[SevenNet-0 (machine-learned potential)] MnIrCoNi5 (space group Pmmm) (remark: without LO-TO splitting): highest-frequency Γ mode without LO–TO splitting = 259 cm^-1
[PW91] orthorhombic BaO6PbRu2 (space group Imm2): magnetization M = 0.35 μ_B/atom
[r²SCAN] tetragonal AsNb (space group I4_1md): V/N = 17.6 Å^3/atom; vs experiment: volume = 17.39 Å³/atom (diffraction)
[LAK] β-quartz GeO2 (space group P6_222): calculated band gap = 3.92 eV; vs experiment: GeO2 (amorphous): optical gap = 5.6 eV (absorption edge, fused glass)
[MACE-MPA-0 (machine-learned potential)] rhombohedral Au3Be4Mg (space group R3): K0 = 130 GPa
[LDA] rhombohedral AgAl2Ni (space group R3m): calculated band gap = 0.00 eV
[SevenNet-l3i5 (machine-learned potential)] cubic perovskite O3PbSn (remark: without LO-TO splitting): highest-frequency Γ mode without LO–TO splitting = 624 cm^-1
[HSE06@PBE] tetragonal K2NbO6Ta (space group P4/mmm), 5 GPa: calculated Eg (direct) = 3.844 eV